Within r²SCAN, trigonal GeSi₃C₃Sn [P3m1] (12 GPa) is found to have a relative volume change of -7.285 %.
Within GGA-PBE, B2 TiZn [Pm3̄m] is found to have a V/N of 15.6 Å^3/atom.
A nanosheet of GeBiSbTe₄ was studied in HSE, where its calculated lowest direct bandgap equals 1.308 eV.
orthorhombic Zr₂N₂ClBr [Pmm2] (+1.6% (001) biaxial strain) was studied in MACE-MPA-0+D3(BJ) (machine-learned potential), where its V/N equals 20.9 Å^3/atom.
Within CHGNet 0.3.0 (machine-learned potential), GaAl3N4 [P-4m2] is found to have a V/N of 10.9 Å^3/atom.
PbFCl-type zirconium oxysulfide (+3% uniaxial strain parallel to [110]) was studied in GW (G₀W₀@PBE), where its calculated bandgap equals 1.61 eV.
Within BLYP, tetragonal ZrSiO₄ (zirconium silicate) [I4₁md] is found to have a calculated bandgap of 3.13 eV. Experiment gives ZrSiO4 (amorphous) a band gap of 6.0 eV.
Within GGA-PBE, cubic Ge₃N₄ (germanium nitride) [I4̄3d] is found to have an E_f of 0.08 eV atom⁻¹. Measurements on Ge3N4 (phase not stated) find a formation enthalpy of -65.3 kJ/mol (298 K).
trigonal ZrS₂ (zirconium disulfide) [P3̄m1] was studied in vdW-DF-cx (remark: without LO-TO splitting), where its ω_max(Γ) equals 326 cm^-1. In the lab, it shows a highest zone-centre phonon of 335 cm⁻¹ (Raman at room temperature).
Within GGA-PBEsol, monoclinic ZrNb₇ [P2/m] (-0.75% (100) biaxial strain) is found to have a maximum distance from Nb to its first-shell neighbors of 3.351 angstrom and an out-of-plane strain ε_⊥ for the (100) orientation of 1.088 %.
Within SCAN, 3C-silicon carbide is found to have a hole effective mass m_h* harmonically averaged over directions of 0.474 m_e. Experiment gives it a hole mass of 0.45 m_e (3C).
monoclinic CaLuAl₄Ge₄ [P2/m] was studied in PW91, where its calculated bandgap equals 0.00 eV.